Simulation summary

- Hg3La (space group Pm-3m): r²SCAN volume per atom 26.8 Å³ per atom
- Mg2GeSiO6 (space group R3): rigid-ion Morse (force field) bulk modulus K 194 GPa
- NbReTe4 (space group P3m1), at 3 GPa: RPBE density of electronic states g(E) within roughly 0.2 eV on either side of the Fermi level 0.690 states/eV per atom
- Co3Ru (space group Cmmm): MACE-MPA-0 (machine-learned potential) volume per atom 11.8 Å³ per atom
- Li3Cr3NiO8 (space group R-3m): PBE+U theoretical band gap on the k-point mesh, which may exceed the true gap (0 if below 0.1 eV) 0.43 eV
- C2Mo3N4Zr3 (space group P3m1): DFT-LDA volume per atom 10.9 Å³ per atom
- Cd3Na2Te4 (space group P-43m), at 1.5 GPa: GGA-PBEsol volume per atom 32.0 Å³ per atom
- Co4Fe7Ni3 (space group Pm): EAM (force field) (remark: without LO-TO splitting) ω_max(Γ) 297 1/cm
- GeS2Se2Sn, isolated sheet: r²SCAN softest optical mode frequency at q = 0 (negative if unstable) 83.11 1/cm
- ordered Sc0.6In0.4N (space group R-3m): r²SCAN theoretical minimum direct band gap 2.224 eV
- skutterudite-type NiSb3: PET-OMat-S (machine-learned potential) (remark: without LO-TO splitting) ω_max(Γ) 212 1/cm
- BaSi2 (space group R-3m): GGA-PBEsol heat of formation -0.37 eV/atom [experiment: BaSi2 (Pnma): formation enthalpy = -36.6 kcal/mol (298 K)]
- wurtzite InP (space group P63mc): PBEsol0 theoretical energy band gap 2.09 eV [experiment: InP (P63mc): band gap = 1.42 eV (nanostructure, 300 K, photoluminescence)]
- BaSrHfPbO6 (space group F-43m): GGA-PBEsol (remark: doubtful) hole effective mass (harmonic mean over directions) 1.213 m_0
- ordered Cd0.2Hg0.8Se (space group I-4m2): GGA-PBE heat of formation -0.40 eV/atom
- Al4BiSb3 (space group Cm): PET-OMat-S (machine-learned potential) softest optical mode frequency at q = 0 (negative if unstable) 37.51 1/cm
- C2SiTi (space group P3m1), +1.6% biaxial strain in the (11-20) plane, other dimensions held: DFT-LDA E(ε) − E(0) 7.210 meV atom⁻¹, direction-averaged in-plane stress σ_ip (positive for tension) 6.355 GPa
- zinc-blende SiGe (space group F-43m): GFN1-xTB (tight binding) theoretical minimum direct band gap 1.856 eV
- MgHf2O5 (space group Cmcm): GGA-PBEsol (remark: doubtful) heat of formation -3.43 eV/atom
- GeSnF2I2, sheet: PET-MAD-S 1.6 (machine-learned potential) mean 2D Young's modulus 53.32 N/m
- TiN (space group Fm-3m), on the lattice of ScN: GGA-PBE (remark: without LO-TO splitting) ω_max(Γ) 310 1/cm
- As2GaIn2P (space group P3m1), +1% uniaxial strain along [0001]: GGA-PBEsol (remark: without LO-TO splitting) ω_max(Γ) 311 1/cm
- GeO4Zr (space group P-4m2): TPSS effective mass of electrons 0.24 m_0
- WNb2ReS8 (space group Pmm2), -1% biaxial strain in the (001) plane: GFN1-xTB (tight binding) (remark: doubtful: it relaxed to a cell whose proportions differ from the given one's by over 8%) theoretical energy band gap 0.00 eV